Crystal	Space group	Case	Theory	Remark	Result	experiment
Lu2Ge2O5	P-3m1	at 3 GPa	HSE06@PBE	-	calculated direct band gap 1.822 eV	-
TiNbN₂	P4/mmm, no. 123	(110) in-plane biaxial strain of +1.6%	rSCAN	doubtful	mean carrier speed at the Fermi energy 7.280 10⁵ m/s	-
ferroelectric LiTaO3	R3c	-	PET-OMat-S (machine-learned potential)	-	bulk modulus B0 123 GPa	bulk modulus = 126.36 GPa (trigonal, 298 K, adiabatic, Hill average of single-crystal elastic constants)
ordered Ta₀.₅Nb₀.₅P	Pc, no. 7	(001) in-plane biaxial strain of +1.5%	DFT (PBEsol)	-	E(ε) − E(0) 8.064 meV per atom; average in-plane stress (tensile positive) 5.768 GPa	-
InGa₂N₃	P3m1, no. 156	-	GW (G₀W₀@PBE)	-	calculated direct band gap 0.946 eV	-
Li₃As (trilithium arsenide)	Fm3̄m, no. 225	-	SCAN	-	calculated band-gap energy 1.72 eV	-
PtSe₂ (platinum(IV) selenide)	-	two-dimensional (2D) nanosheet	r2SCAN meta-GGA	-	lowest zone-centre optic mode frequency (negative when imaginary) 177.9 1/cm	-
Ba₂VNbO₆	P4/mmm, no. 123	-1.5% uniaxial strain parallel to [001]	MS2	-	calculated band-gap energy 0.00 eV	-
NbMoS₂Se₂	P6̄m2, no. 187	-	r2SCAN meta-GGA	-	calculated band-gap energy 0.00 eV	-
3R-molybdenum(IV) selenide	R3m, no. 160	-	GLLB-SC	-	directionally averaged hole effective mass (harmonic mean) 0.991 m_e	MoSe2 (P63/mmc): hole mass = 0.6 m_e (monolayer, 80 K, micro-ARPES)
PbGeO2	Cmc21	-	DFT (PBEsol)	-	calculated direct band gap 1.551 eV	-
W2MoReS8	Pmm2	+1.5% uniaxial strain along [100], other dimensions held	PBE+D3(BJ)	-	average DOS within approximately ±0.4 eV of the Fermi level 0.242 states/eV per atom; E(ε) − E(0) 2.397 meV per atom; uniaxial stress (tension positive) 2.739 GPa	-
Ti₃V₂S₂Se₈	P3m1, no. 156	cell parameters taken from Zr₃V₂S₂Se₈	DFT-LDA	-	average DOS within approximately ±0.4 eV of the Fermi level 0.559 states/eV per atom; spin polarization near the Fermi level 38.52 %; maximum local spin moment 1.130 μB	-
Sn6C5Ge	P3m1	-	rev-vdW-DF2	-	formation energy per atom 0.76 eV per atom	-
double perovskite Ba₂ScNbO₆	Fm3̄m, no. 225	-	r2SCAN meta-GGA	-	volume per atom 14.0 Å^3/atom	-
ordered NbAs₀.₁₂₅P₀.₈₇₅	C2, no. 5	+4.5% shear, axes [100] and [010]	DFT (PBE)	-	calculated band-gap energy 0.00 eV	-
ordered W₀.₅Mo₀.₅O₃	Imma, no. 74	+3.6% shear, axes [010] and [001]	PBE0@PBE	-	calculated direct band gap 2.391 eV	-
TaTiN₂	Amm2, no. 38	-	MACE-MPA-0 (machine-learned potential)	-	formation energy per atom -1.28 eV per atom	-
3C-carborundum	F4̄3m, no. 216	(110) in-plane biaxial strain of -1.5%	PET-OMat-S (machine-learned potential)	-	volume per atom 10.2 Å^3/atom	unstrained SiC (F-43m): volume = 10.35 Å³/atom (diffraction)
Fe₃SO₆	R3, no. 146	-	HSE06 hybrid DFT	-	calculated band-gap energy 0.00 eV	-
TiGeSi2O8	P3m1	at 20 GPa	rSCAN	-	calculated direct band gap 5.098 eV	-
α-titanium	-	(0001) in-plane biaxial strain of +0.5%	MACE-MPA-0 (machine-learned potential)	-	volume per atom 17.4 Å^3/atom	unstrained Ti (P63/mmc): volume = 17.66 Å³/atom (diffraction)
TaCrCN	Pmm2, no. 25	-	DFT-LDA	doubtful: it includes the strain energy of another functional's geometry	formation energy per atom -0.63 eV per atom	-
KF	Fm-3m	+1% uniaxial strain along [111]	HSE06@PBE	-	calculated band-gap energy 8.38 eV	unstrained KF (rock salt, Fm-3m): band gap = 10.8 eV (mostly low-temperature values)